DFT results

crystal	space group	system	method	remark	result	lab value
Bi2OSeTe	R3m	-	PBE+D3(BJ)	-	unit-cell parameter a 4.025 angstrom; c-axis length 26.55 angstrom; density ρ 8.567 g/cm³; mean nearest-neighbour distance 2.759 angstrom	-
ordered Mg0.75Cd0.25F2	Cmmm, orthorhombic	+3% [100] uniaxial strain	DFT-PBEsol	doubtful	hole effective mass mh* harmonically averaged over directions 1.576 m0	-
TaTiW2	Pmmm	-	optB88-vdW	-	density of states within about 0.2 eV of the Fermi energy 1.266 states/eV per atom; mean Fermi velocity ⟨vF⟩ 4.386 10⁵ m/s	-
Sr5Sb3O12	P-1, triclinic	-1.6% [010] uniaxial strain	DFT-PBE	-	density of states within about 0.4 eV of the Fermi energy 0.094 states/eV per atom; strain energy 1.603 meV per atom; uniaxial tensile stress (negative in compression) -2.045 GPa	-
Ba3B6Ge2O16	P-1, triclinic	(001) biaxial strain, ε∥ = +2%, ε⊥ = 0	DFT-PBEsol	-	strain energy 4.812 meV per atom; mean in-plane normal stress in the tension-positive convention 3.220 GPa	-
Na6S2HCl	C2, monoclinic	-	DFT-PBEsol	-	density ρ 1.557 g/cm³; mean nearest-neighbour distance 2.470 angstrom; unit-cell parameter a 7.669 angstrom; length of lattice vector b 6.636 angstrom; c-axis length 10.15 angstrom; cell angle beta (conventional cell) 99.91 degrees	-
GaS	-	sheet, +1.6% uniaxial strain in its plane, at right angles to a shortest lattice vector	DFT-r2SCAN	-	strain energy 1.729 meV per atom; σ2D (uniaxial, tensile positive) 1.384 N/m	-
rock-salt LiCl	-	-	DFT-r2SCAN	doubtful	volume per atom 16.4 Å^3/atom	volume 17.00 Å³/atom (diffraction)